r²SCAN gives SnSi<sub>4</sub>Ge<sub>11</sub> (space group Pm, No. 6) a volume of 23 Å³ per atom. r²SCAN predicts that KCNTe (space group Pbcm, No. 57) has a density of 3.094 g/cm³, a mean distance to the nearest neighbour of 1.832 Å, a lattice constant a of 7.325 Å, a lattice constant b of 7.044 Å, a lattice constant c of 8.019 Å and a mean distance from the Te site to its first shell of neighbours of 2.017 Å. GGA-PBEsol gives SnGe4Se5 (space group Cm) (-2% biaxial strain in the (001) plane) a lattice constant a of 6.749 Å, a lattice constant b of 19.53 Å, a lattice constant c of 4.069 Å, a density of 5.951 g/cm³, a mean distance to the nearest neighbour of 2.655 Å and a shortest distance from Se to its first shell of neighbours of 2.637 Å. MACE-MPA-0 (machine-learned potential) gives TlInS<sub>2</sub>-II (space group R-3m, No. 166) (+4.5% shear strain between [0001] and [11-20]) an energy relative to the unstrained cell of 2.957 meV/atom and a shear stress of 0.858 GPa. SevenNet-l3i5 (machine-learned potential) predicts that GeSi<sub>2</sub> (space group C2/m, No. 12) (+3% uniaxial strain along [100]) has a volume of 22 Å³ per atom. MACE-MPA-0 (machine-learned potential) gives SrB<sub>6</sub> (strontium boride) (space group Pm-3m, No. 221) (on the lattice of LaB6) a longitudinal speed of sound in a polycrystal of 9.011 km/s, a transverse speed of sound in a polycrystal of 5.103 km/s and an elastic Debye temperature of 773.9 K. In the lab, unstrained SrB6 (Pm-3m) shows a Debye temperature of 889 K. PET-OMat-S (machine-learned potential) predicts that Co3IrSi8 (space group C2/m) has a lowest optical phonon at the zone centre (negative if imaginary) of 86.76 cm⁻¹. rev-vdW-DF2 gives HfMoPb<sub>2</sub>S<sub>4</sub> (hafnium molybdenum lead sulfide) (space group P-6m2, No. 187) (+4.5% uniaxial strain along [1-100]) a volume of 23 Å³ per atom. GGA-PBEsol predicts that face-centered cubic Au has a lattice constant a of 4.080 Å, a density of 19.27 g/cm³, a mean distance to the nearest neighbour of 2.885 Å and a shortest distance from Au to another atom of 2.885 Å. As measured, it has a = 4.08 Å (fcc) and a density of 19.3 g/cm³ (native gold). PBE0@PBE predicts that LuTaO4 (space group P-4m2) (at 4.5 GPa) has a computed band gap of 5.3 eV. EAM (force field) predicts that cubic Laves phase ZrMo<sub>2</sub> (-0.8% biaxial strain in the (001) plane) has a volume of 18 Å³ per atom. When unstrained ZrMo2 (Fd-3m) is measured, the volume is 18.20 Å³/atom (diffraction). GGA-PBE gives CaZrC<sub>4</sub> (calcium zirconium carbide) (space group P-1, No. 2) (+1.2% biaxial strain in the (001) plane) a volume of 13 Å³ per atom. GGA-PBE predicts that TlInClBr (space group P4mm, No. 99) (remark: without LO-TO splitting) has a top optical phonon of 126 cm⁻¹. GGA-PBE gives Al3GaN4 (space group P3m1) (+3% shear strain between [1-100] and [0001]) a mean distance to the nearest neighbour of 1.910 Å, a shortest distance from N to its first shell of neighbours of 1.903 Å and a longest distance from N to its first shell of neighbours of 1.988 Å. PET-MAD-S 1.6 (machine-learned potential) gives MoSeTe (space group Pmn21) a volume of 22 Å³ per atom. LDA predicts that Lu<sub>2</sub>GaScO<sub>6</sub> (lutetium gallium scandium oxide) (space group P-6m2, No. 187) (+4.5% uniaxial strain along [1-100]) has a volume of 12 Å³ per atom.